PBEsol+D3 predicts that InAlN2 (space group P4/mmm) has a calculated bandgap of 1.2 eV. Experimentally, Al0.5In0.5N (alloy, wurtzite, P63mc) has an optical gap of 2.56 eV (film, sputtered on sapphire, degenerate n-type 10^20-10^21 cm-3, Burstein-Moss shifted).
HSE06@PBE predicts that AlGaN2(11-20) surface (space group P3m1) (6.3 Å thick film) has a calculated bandgap of 3.5 eV.
LDA gives Nb2PdO3S3 (space group Cm) a calculated bandgap of 0.0 eV.
HSE06 gives VNb2N3 (space group Pmn2_1) a calculated bandgap of 0.0 eV.
r²SCAN+rVV10 gives a (100) film of Al4Sr (roughly 11 Å in thickness, outermost Al sites occupied by Sn) a calculated bandgap of 0.0 eV.
LDA gives a sheet of SnGeSe2 a calculated bandgap of 1.0 eV.
PBE predicts that the (11-20) surface of Mg4SiGe (space group R-3m) (6.7 Å film) has a calculated bandgap of 0.0 eV.
HSE06@PBE predicts that a sheet of CdPTe3 (space group R-3) (number of layers: 1) has a calculated bandgap of 1.4 eV.
PBEsol gives the (110) surface of β-HgS (space group F-43m) (6.2 Å film) a calculated bandgap of 0.9 eV. In the lab, HgS (F-43m) shows an optical gap of 0.54 eV (film, absorption edge from transmission and reflection).
PBE+D3(BJ) gives a sheet of GaInSSe (space group P-3m1) (number of layers: 3) a calculated bandgap of 1.0 eV.
HSE03 predicts that hafnium zirconate(110) surface (space group I4_1/a) (7.1 Å thick film) has a calculated bandgap of 4.9 eV.
HSE06 predicts that PbGe4C5 (space group R3m) has a calculated bandgap of 1.4 eV.